RhRu (11-20) in P-6m2, hexagonal, slab thickness = 4.0 Å by PBEsol => calculated band gap 0.00 eV
Rh2CoNiTi3Al in Amm2 by PBEsol => volume 13.5 Å³/atom
ilmenite-type ZnSnO3 in R-3 by PBE => volume 11.8 Å³/atom
Al6Cu2Ru (10-10) in P-3m1, trigonal, slab thickness = 10.6 Å by PBE => surface energy 1.46 J/m2
BiAsSeTe2 in R3m, sheet, 2 layers by r2SCAN+D4 (remark: doubtful) => ionization energy 5.16 eV
2H-TaS2 in P6_3/mmc, hexagonal, 2D sheet, 3L by PBE+D3(BJ) => work function 5.93 eV; vs expt.: TaS2 (P63/mmc): work function = 5.6 eV
wurtzite AlN in P63mc, (10-10) surface, 10.8 Å film by PBEsol+D3(BJ) => calculated smallest direct gap 2.810 eV; vs expt.: bulk AlN (P63mc): band gap = 6.28 eV
rock-salt SnSe in Fm-3m, (110) surface, 6.3 Å film by PET-OMAD-S (machine-learned potential) => surface energy 0.58 J/m2
ZrSc2As2Se2 in Pmmm, orthorhombic, S_Se defect (next to 2 Sc and 2 Zr), 1 out of 8 by MACE-MPA-0 (machine-learned potential) => substitution energy -0.28 eV
LiScTe2 in R3m, (11-20) surface, 9.2 Å film by PBE => calculated smallest direct gap 0.831 eV
ordered Mg0.5Zn0.5Te in R3m, rhombohedral, Ag_Zn defect (site 1 of 2), 1 out of 8 by PBEsol => substitution energy 1.30 eV
CoNiGeSi in Pmn21, Ga substituting for Co, 25% Ga by PBEsol => density of states within about 0.4 eV of the Fermi level 0.356 states/eV per atom